First-principles data

r2SCAN+rVV10 run on NaTl₂CrCl₆ (101̄0) (P3̄m1), 11.9 Å thick finished: net spin moment = 0.30 μB per atom
BLYP run on Mg₂GeO₄ (I4₁/amd), Ni_{Mg}, substituted fraction x = 1/8 (remark: doubtful: it includes the strain energy of another functional's geometry) finished: substitution energy = 4.28 eV
r²SCAN run on TiNb₂ (001) (Cmcm), 11.9 Å thick finished: mean distance to the closest neighbouring atom = 2.707 Å, geometric slab thickness excluding atomic radii = 9.581 Å, minimum distance between any two atoms = 2.638 Å
HSE run on MnHfF₆ (Fm3̄m), Ta_{Hf}, substituted fraction x = 1/4 finished: calculated largest Eg near the Fermi energy = 3.206 eV, calculated occupied-unoccupied gap = 1.970 eV, net spin magnetisation per cell = 21 μB, maximum site-projected spin moment = 4.665 μB
HSE run on SrPt₂Si (P6₂22) finished: N(E) within ~0.4 eV of EF = 0.301 states/eV per atom
r²SCAN run on Co₂NiCu₃ (P3m1) finished: N(E) within ~0.4 eV of EF = 0.688 states/eV per atom, spin polarization P close to the Fermi level = -48.62 %, maximum site-projected spin moment = 1.898 μB
HSE run on Ba₅Sr₂Ca₅ (C2/m), neutral V_{Sr}, 36-atom cell, μi = μi(pure element) (remark: doubtful: it includes the strain energy of another functional's geometry) finished: ΔEf = 0.84 eV
PET-MAD-S 1.6 (machine-learned potential) run on Mg₆Pd₂AlGa (Pmm2) finished: bulk modulus = 63 GPa
r²SCAN run on Ag₇In₃ (100) (C2/m), 7.3 Å thick finished: mean distance to the closest neighbouring atom = 2.907 Å, geometric slab thickness excluding atomic radii = 6.121 Å, minimum distance between any two atoms = 2.836 Å
GFN1-xTB (tight binding) run on W₂ReMo₂S₆Se₄ (Cm) finished: atomic volume = 17.8 Å^3/atom
HSE run on Cu2ZnGeTe4 (I-42m), Ir substituting for Cu, 1 in 8 (remark: doubtful: it includes the strain energy of another functional's geometry) finished: substitution energy = 2.15 eV
GGA-PBEsol run on Ca₂CoIn₈ (P4/mmm), neutral Inᵢ, 33-atom cell, μi = μi(pure element) finished: ΔEf = 1.65 eV
GGA-PBEsol run on AlB₂P₂As (I4̄m2) (remark: doubtful) finished: electron band mass = 0.38 m_0
HLE17 run on ZnMoF₆ (C2/m) finished: maximum site-projected spin moment = 1.799 μB
rVV10 run on V₂Se₃ (C2/m) finished: formation energy from the elements = -0.64 eV atom⁻¹
PBEsol+DMFT run on HfRu2Ge (Fm-3m) finished: largest local d moment surviving at long times in the paramagnet = 0.026 μB, largest instantaneous d-electron local moment = 1.434 μB
HSE run on pyrite-type MgO₂ finished: calculated largest Eg near the Fermi energy = 6.557 eV, calculated occupied-unoccupied gap = 6.557 eV [lab value: MgO2 (Pa-3): optical gap = 4.41 eV (nanostructure, UV-Vis absorption)]
HSE run on Cd3HgSe2Te2 (Amm2), In substituting for Cd (site 1 of 2), 16.7% In finished: calculated largest Eg near the Fermi energy = 0.398 eV, calculated occupied-unoccupied gap = 0.000 eV
GFN1-xTB (tight binding) run on Nb₂WMoSe₈ (P6̄m2), neutral W_{Se} (site 3 of 4), calculated in a cell of 36 atoms finished: N(E) within ~0.4 eV of EF = 0.528 states/eV per atom
DD-r2SCANH run on YAlN₂ (Pna2₁) finished: calculated largest Eg near the Fermi energy = 4.081 eV, calculated occupied-unoccupied gap = 4.081 eV
r²SCAN run on Ga6P2As3Sb (Pmm2) finished: calculated largest Eg near the Fermi energy = 0.716 eV, calculated occupied-unoccupied gap = 0.716 eV
r²SCAN run on Ba₂Pd₆SiAs (112̄0) (R3̄m), 10.0 Å thick finished: N(E) within ~0.2 eV of EF = 0.280 states/eV per atom
HSE12s run on Hf2ZrCo3 (P4/mmm), (110) surface, 4.4 Å film (remark: doubtful: it includes the strain energy of another functional's geometry) finished: surface energy = 2.32 J/m2
LDA run on CsTlCu₂Cl₄ (100) (I222), 11.1 Å thick finished: CBM depth below vacuum = 2.84 eV
LDA run on ScSi (001) (Pnma), 7.9 Å thick finished: vacuum work function = 4.05 eV
r²SCAN run on Zr2Ni3Sn2 (R3m), neutral Sn vacancy (7-fold site), 28-atom cell, from the pure elements finished: ΔEf = 2.06 eV
PET-OMat-S+D3(BJ) (machine-learned potential) run on HfTiNiSi₂ (I4̄m2) finished: elastic constant C44 = 43.06 GPa, polycrystalline Poisson's ratio ν (Hill average) = 0.373, longitudinal sound velocity vl (polycrystalline) = 5.369 km s⁻¹, polycrystalline transverse sound velocity = 2.418 km s⁻¹, Debye characteristic temperature from elastic data = 331.0 K
MACE-MPA-0 (machine-learned potential) run on SrLa₅Au₆ (Cmmm) finished: lowest optical-branch frequency at the BZ center (negative for an imaginary mode) = 25.92 cm-1
SOGGA run on Zn₂SeTe (I4̄2d) (remark: doubtful: it includes the strain energy of another functional's geometry) finished: formation energy from the elements = -0.46 eV atom⁻¹
GGA-PBEsol run on Ga₂Al₃P₃Sb₂ (Imm2) finished: calculated bandgap energy = 0.76 eV
MS1 run on HfTaCrN₃ (C2/m) finished: calculated bandgap energy = 0.00 eV
rMS-RPBEl run on MoCrAs₄ (Cm) (remark: doubtful: it includes the strain energy of another functional's geometry) finished: formation energy from the elements = -0.19 eV atom⁻¹